[r2SCAN] NbMo2SiC4 (space group P3m1), Ge substituting for C (next to 3 Nb and 1 Si), 1 in 16: density of states within about 0.4 eV of the Fermi level = 0.488 states/eV per atom
[r2SCAN] Ni3In(10-10) (space group P63/mmc), 4.6 Å film (remark: doubtful: it includes the strain energy of another functional's geometry): surface energy = 1.4 J/m²
[AFQMC] antifluorite K2O: volume = 22 Å³ per atom [expt.: volume 22.22 Å³/atom (diffraction)]
[PET-MAD-S 1.6 (machine-learned potential)] Nb3Al2 (space group P4/mbm): volume = 17 Å³ per atom
[HSE06] CaLaAuZn (space group F-43m) (remark: doubtful: it includes the strain energy of another functional's geometry): energy of formation = -0.5 eV per atom
[HSE06] Sr3AsSb(100) (space group Pmmn), 4.7 Å film: computed band gap = 0.5 eV
[r2SCAN] YSc2Pd4Zn(11-20) (space group R-3m), 4.6 Å film: mean distance to the nearest neighbour = 2.624 Å, distance between the film's outermost nuclei = 2.977 Å, shortest distance between two atoms = 2.549 Å
[HISS+SOC] FrSnAs (space group P63mc), (10-10) surface, 7.3 Å film: computed smallest direct gap = 0.833 eV